Calculated properties

According to revPBE+D3(BJ)-ATM, ScAsO₄ (space group I-4) has a computed min. direct gap of 4.766 eV. According to PET-MAD-S 1.6 (machine-learned potential), SnS₂ (space group Fd-3m) has a volume of 24 A^3/atom. At the DFT-PBEsol level, YNbO₄ (space group P2/c) (input structure: Pc, No. 7) shows a volume of 12 A^3/atom. Experiment gives YNbO4 (C2/c) a volume of 12.36 Å³/atom (diffraction). According to DFT-PBE, tetragonal NbRu has a density of states within about 0.2 eV of the Fermi energy of 1.162 states/eV per atom and an average Fermi velocity of 4.653 10⁵ m/s. At the SevenNet-0 (machine-learned potential) level, Ca₂PbBr₆ (space group P-3m1) shows a G_VRH of 8.76 GPa, a VRH Young's modulus of 24.08 GPa, an elastic tensor component C11 of 43.46 GPa, an elastic tensor component C12 of 23.19 GPa, an elastic tensor component C13 of 29.46 GPa and an elastic tensor component C33 of 37.65 GPa. According to PET-OMat-S (machine-learned potential), Fe2CoMn (space group R3m) has a wavenumber of the lowest-lying optical phonon at the Brillouin zone centre (negative if imaginary) of 120.8 cm-1. According to r²SCAN+rVV10, Pb₃C₂Ge (space group P3m1) (under uniaxial strain of +3% in the [0001] direction) has a density of states within about 0.2 eV of the Fermi energy of 0.253 states/eV per atom. At the DFT-r2SCAN level, CoIr2 (space group P-3m1) (+3% biaxial strain in the (0001) plane, other dimensions held) shows a density of states within about 0.2 eV of the Fermi energy of 1.047 states/eV per atom, an average Fermi velocity of 4.459 10⁵ m/s, a spin polarization around the Fermi energy of -22.25 % and a largest local magnetic moment (spin contribution) of 1.912 μB.